Calculated properties

According to r2SCAN+rVV10, Cs (Im-3m) (no spin) has a cell volume per atom of 117.1 Å^3/atom. When Cs (Im-3m) is measured, the volume is 110.45 Å³/atom (5 K, diffraction).
According to DFT-r2SCAN, AgO (P42/mmc) has a cell volume per atom of 14.5 Å^3/atom. Experiment gives AgO (C2/c) a volume of 13.33 Å³/atom (diffraction).
According to r2SCAN+rVV10, SnGe7Te8 (R3m) has a cell volume per atom of 27.9 Å^3/atom.
At the r2SCAN+rVV10 level, Ta6ReAu (Pm-3) shows a cell volume per atom of 17.2 Å^3/atom.
At the r2SCAN+rVV10 level, BaCuScTe3 (Cmcm) shows a cell volume per atom of 29.0 Å^3/atom.
At the r2SCAN+rVV10 level, Ag3BiSe2S2 (C2) shows a cell volume per atom of 24.9 Å^3/atom.
According to r2SCAN+rVV10, Sb8S3 (R-3m) has a cell volume per atom of 27.9 Å^3/atom.
At the r2SCAN+rVV10 level, BaLaCuSe3 (Pnma) shows a cell volume per atom of 27.6 Å^3/atom.
At the r2SCAN+U+rVV10 level, Ba8V7O22 (C2/m) shows a cell volume per atom of 14.8 Å^3/atom. Experiment gives Ba8V7O22 (R-3m) a volume of 14.90 Å³/atom (diffraction).
According to DFT-r2SCAN, Y5Ag2Si2 (Cmce) has a cell volume per atom of 24.5 Å^3/atom.
According to DFT-PBEsol, CoPd3Si8 (Pm-3m) has a cell volume per atom of 14.9 Å^3/atom.
At the DFT-r2SCAN level, defect pyrochlore PbTcO3 shows a cell volume per atom of 13.9 Å^3/atom.
At the r2SCAN+U level, perovskite GdMnO3 shows a cell volume per atom of 11.7 Å^3/atom. In experiments on GdMnO3 (Pnma), the volume is 11.59 Å³/atom (diffraction).
According to DFT-r2SCAN, Nb5W2 (R-3m) has a cell volume per atom of 17.3 Å^3/atom.
According to DFT-r2SCAN, YCu4Al (Cmmm) has a cell volume per atom of 15.1 Å^3/atom.
According to DFT-r2SCAN, Ce3Ni6Si2 (Im-3m) has a cell volume per atom of 15.3 Å^3/atom. Experimentally, Ce3Ni6Si2 (Im-3m) has a volume of 15.80 Å³/atom (diffraction).
According to DFT-r2SCAN, Zn2SiO4-II has a cell volume per atom of 11.3 Å^3/atom. Experimentally, Zn2SiO4 (R-3) has a volume of 12.46 Å³/atom (diffraction).
According to r2SCAN+U+rVV10, Ni(NO3)2·2H2O (P2_1/c) has a cell volume per atom of 9.1 Å^3/atom.
At the r2SCAN+rVV10 level, PdN6O14 (P2_1/c) shows a cell volume per atom of 12.4 Å^3/atom.
According to DFT-r2SCAN, Nd2CuTe4 (P2_1) has a cell volume per atom of 29.7 Å^3/atom.
At the DFT-r2SCAN level, cubic WO3 (non-spin-polarized) shows a cell volume per atom of 13.7 Å^3/atom. Measurements on WO3 (P21/c) find a volume of 13.22 Å³/atom (diffraction).
According to r2SCAN+rVV10, GeIrSe (P2_1/c) has a cell volume per atom of 17.9 Å^3/atom.
At the r2SCAN+U level, Cu2CoO4 (Fd-3m) shows a cell volume per atom of 10.1 Å^3/atom.
At the r2SCAN+rVV10 level, AgCuInGaTe4 (I-4) shows a cell volume per atom of 30.0 Å^3/atom.